Computed values

## Ag6InSn (P4/mmm, tetragonal), +3% biaxial strain in the (001) plane
DFT (LDA) results
volume per atom: 17.5 Å³ per atom

## Zr2Ti2NbN5 (C2/m, monoclinic)
DFT (r2SCAN) results
volume per atom: 10.8 Å³ per atom

## Mg5Cd3Se8 (P222, orthorhombic)
DFT-PBEsol results
volume per atom: 26.9 Å³ per atom

## InScO3 (R32, rhombohedral)
MACE-MPA-0+D3(BJ) (machine-learned potential) results
volume per atom: 12.4 Å³ per atom

## In3AlP3As (Aem2, orthorhombic), +0.5% uniaxial strain along [010]
SevenNet-0 (machine-learned potential) results
volume per atom: 25.6 Å³ per atom

## TiV4Mo (F-43m, cubic), -0.8% uniaxial strain along [001]
CHGNet 0.3.0 (machine-learned potential) results
volume per atom: 14.4 Å³ per atom

## EuPdPtAs2 (P4/nmm), +3% biaxial strain in the (001) plane
SevenNet-0 (machine-learned potential) results
volume per atom: 20.4 Å³ per atom

## VFeN2 (P-4m2, tetragonal)
PET-OMat-S (machine-learned potential) results
volume per atom: 10.2 Å³ per atom

## ThNi2Ge2 (I4/mmm, tetragonal), -0.75% biaxial strain in the (001) plane
DFT (r2SCAN) results
volume per atom: 16.6 Å³ per atom

## In4Al2B2Sb3As5 (P1)
DFT (LDA) results
volume per atom: 24.0 Å³ per atom

## GaAl2N3 (Cmc21, orthorhombic), -0.8% biaxial strain in the (001) plane
DFT-PBEsol results
volume per atom: 10.6 Å³ per atom

## C (Ia-3)
DFT (LDA) results
volume per atom: 5.4 Å³ per atom
observed: C (Fd-3m): volume = 5.67 Å³/atom (303 K, diffraction)

## HfNi2Si2 (I4/mmm, tetragonal), +1.2% biaxial strain in the (001) plane
PET-OMAD-S (machine-learned potential) results
volume per atom: 13.4 Å³ per atom

## Pd6GeSi2 (P-6, hexagonal), +3% biaxial strain in the (0001) plane
MACE-MPA-0 (machine-learned potential) results
volume per atom: 14.9 Å³ per atom

## AlB3N4 (Imm2, orthorhombic)
DFT (LDA) results
volume per atom: 10.0 Å³ per atom

## Ta2NbW2C5 (C2/m, monoclinic), -0.75% uniaxial strain along [001]
PET-OMAD-S (machine-learned potential) results
volume per atom: 10.7 Å³ per atom

## In4PAs2Sb (R3m, rhombohedral), +2% biaxial strain in the (0001) plane
DFT-PBEsol results
volume per atom: 29.9 Å³ per atom

## HgZnBiI (P3m1, trigonal)
DFT (LDA) results
volume per atom: 33.2 Å³ per atom

## cubic LaTiO3 (Pm-3m)
LDA+U results
volume per atom: 11.7 Å³ per atom
observed: volume = 12.05 Å³/atom (diffraction)

## Rh2NiAgAl12 (I4/mmm, tetragonal), at 2 GPa
DFT-PBEsol results
volume per atom: 14.7 Å³ per atom

## anatase titania, -3% biaxial strain in the (001) plane
GFN1-xTB (tight binding) results
volume per atom: 10.1 Å³ per atom
observed: unstrained TiO2 (I41/amd): volume = 11.17 Å³/atom (diffraction)

## GePb4 (R-3m, rhombohedral)
MACE-MPA-0 (machine-learned potential) results
volume per atom: 38.1 Å³ per atom

## ZrTa2TiSi4 (Pmmm, orthorhombic)
DFT-PBEsol results
volume per atom: 15.6 Å³ per atom

## GeSi11 (P3m1)
MACE-MPA-0 (machine-learned potential) results
volume per atom: 20.8 Å³ per atom

## Ti2AlO4 (Fd-3m, cubic), at 9 GPa
GFN1-xTB (tight binding) results
volume per atom: 8.9 Å³ per atom

## YGaN2 (R-3m, rhombohedral)
PET-OMat-S (machine-learned potential) results
volume per atom: 12.2 Å³ per atom

## PbSrTa2O6 (P4/mmm), -0.75% biaxial strain in the (110) plane
DFT-PBEsol results
volume per atom: 13.0 Å³ per atom

## indium gallium zinc oxide (R3m, rhombohedral)
PET-OMAD-S+D3(BJ) (machine-learned potential) results
volume per atom: 11.5 Å³ per atom

## SnHgSe2 (P4/mmm, tetragonal), at 1.5 GPa
MACE-MPA-0 (machine-learned potential) results
volume per atom: 25.2 Å³ per atom

## GeSi3 (Cm, monoclinic)
DFT-PBEsol results
volume per atom: 20.6 Å³ per atom

## rock-salt InP (Fm-3m)
GFN1-xTB (tight binding) results
volume per atom: 20.1 Å³ per atom
observed: InP (F-43m): volume = 25.41 Å³/atom (diffraction)

## GeBi2Se2Te2 (I-4m2, tetragonal), at 4 GPa
DFT-PBE results
volume per atom: 29.4 Å³ per atom